Simulation summary

crystal	space group	case	theory	result	measured
CsLuCdTe₃	Cmcm	-	DFT (r2SCAN)	volume 37.5 Å³ per atom	volume 36.40 Å³/atom (293 K, diffraction)
Li₂Cu₂ZrSe₄	C2/m	-	r2SCAN+rVV10	shear modulus 20 GPa; Young's modulus 52 GPa	-
Mg₄TeSe₂S	P-4m2	-	LAK	computed band gap in LAK 2.95 eV	-
Ti₃Bi	Cmcm	-	DFT (PBEsol)	net magnetic moment 0.00 μB per atom	-
PbZn2GeN4	Pmn21	-	DFT (r2SCAN)	bulk modulus 154 GPa	-
LaNi2Cu2Al	Cmmm	(100) surface, no spin	DFT (r2SCAN)	work function 3.75 eV	-
Mg₂MnNb₂O₈	C2/c	-	hybrid DFT (HSE06)	formation energy -2.70 eV per atom	-
rock-salt YSe	-	-	DFT (r2SCAN)	density 5.84 g/cm³; cohesive energy 5.33 eV/atom; states at Fermi level 0.498 per eV per atom	-
Bi₄Mn₃ScO₁₂	C2	-	DFT (r2SCAN)	formation energy -1.88 eV per atom	-
Zr₃C₂H	P-3m1	-	DFT (r2SCAN)	formation energy -0.84 eV per atom	-
Ti₂Mo₂C₃	R-3m	-	DFT (r2SCAN)	bulk modulus 276 GPa	-
Ni2ZrGe	P63/mmc	-	r2SCAN, from the Fermi surface	mean plasma frequency 3.59 eV	-